First-principles data

At the r²SCAN level, MgZr2Rh (space group P4mm) shows a cell volume per atom of 19.7 Å³/atom.

At the HSE06 level, intermetallic V₅Fe (space group #65) shows a cell volume per atom of 12.3 Å³/atom.

At the r²SCAN level, Sr₄PbTe₅ (strontium lead telluride) (space group #87) shows a cell volume per atom of 37.2 Å³/atom.

As measured, CaTiO3 (Pnma) has a volume of 11.17 Å³/atom (298 K, diffraction). According to rigid-ion Morse (force field), orthorhombic CaTiO3 (space group Pnma) has a cell volume per atom of 11.2 Å³/atom.

Experiment gives ZrZn (Pm-3m) a volume of 18.56 Å³/atom (diffraction). According to LDA, intermetallic ZrZn (space group #62) has a cell volume per atom of 17.6 Å³/atom.

At the PBEsol level, intermetallic Pd₃Cu (space group #139) shows a cell volume per atom of 13.8 Å³/atom.

According to r²SCAN, Al₃GaAsSb₃ (space group #160) (+1.5% uniaxial strain along [1-100]) has a cell volume per atom of 27.8 Å³/atom.

As measured, Nb (Im-3m) has a volume of 18.07 Å³/atom (diffraction). At the HSE06 level, Nb (space group #70) shows a cell volume per atom of 18.2 Å³/atom.